DFT results

Ba2HfSi2O8 (space group P4bm); DFT (LDA); volume 15 Å³/atom
GeSi4C (space group P3m1); DFT (r2SCAN); energy of formation 0.3 eV/atom
W2Mo2BP (space group P2_1), +1.5% uniaxial strain parallel to [100]; PET-MAD-S 1.6 (machine-learned potential); volume 14 Å³/atom
Mg4GeSiO8 (space group P3m1), +1.5% biaxial strain in the (0001) plane; DFT-PBE; strain normal to the (0001) plane -0.534 %
In4NAs3 (space group R3m), -2.4% biaxial strain in the (10-10) plane; DFT (LDA); computed band gap 0.0 eV
chalcopyrite cadmium silicon diarsenide, (001) biaxial strain, ε = +1.5%; DFT-PBE; energy relative to the unstrained cell 2.581 meV/atom; mean in-plane stress, positive in tension 1.128 GPa
IrNiGeSi (space group Pmn2_1), at the lattice parameters of IrPtGeSi; DFT-PBEsol; mean distance to the nearest neighbour 2.425 Å; mean distance from the Ni site to its 10 nearest neighbours 2.676 Å
Mg4SnSiO8 (space group F-43m), (001) biaxial strain, ε = -1.6%; DFT-PBEsol (remark: doubtful); hole mass (harmonic mean over directions) 3.040 m_e
HfSiS (space group P4/nmm); DFT (r2SCAN); elastic constant C44 98.20 GPa; Poisson's ratio (Hill average) 0.216; longitudinal speed of sound in a polycrystal 5.848 km/s; transverse speed of sound in a polycrystal 3.518 km/s; elastic Debye temperature 453.9 K
yuanjiangite (AuSn); DFT-PBE; density of states within about 0.2 eV of the Fermi level 0.334 states/eV per atom; mean Fermi velocity 11.48 10⁵ m/s
Hf2ZrNbSi4 (space group Pmm2); DFT (r2SCAN); density of states within about 0.2 eV of the Fermi level 0.412 states/eV per atom
Au2Ag3In5Sn2 (space group Cm), +1% biaxial strain in the (001) plane; vdW-DF-C09; density of states within about 0.4 eV of the Fermi level 0.359 states/eV per atom
SiO2 (space group P6322); DFT-PBE; lattice constant a 5.113 Å; lattice constant c 8.629 Å; density 2.043 g/cm³; mean distance to the nearest neighbour 1.620 Å; shortest distance from Si to its first shell of neighbours 1.615 Å; longest distance from Si to its first shell of neighbours 1.624 Å; vs observed: a = 5.01 Å (β-tridymite (intermediate)); SiO2 (amorphous, fused quartz fiber): density 2.2 g/cm³
SrCaZr2O6 (space group P4/mmm); DFT-PBEsol; lowest optical phonon at the zone centre (negative if imaginary) -155.2 cm⁻¹
KAuO2 (potassium aurate(III)) (space group Cmcm), -2% uniaxial strain parallel to [001]; MACE-MPA-0 (machine-learned potential); volume 21 Å³/atom; vs observed: unstrained KAuO2 (Pmmm): volume 15.75 Å³/atom (diffraction)
Si3C2Ge (space group P3m1); WC; density of states within about 0.2 eV of the Fermi level 0.255 states/eV per atom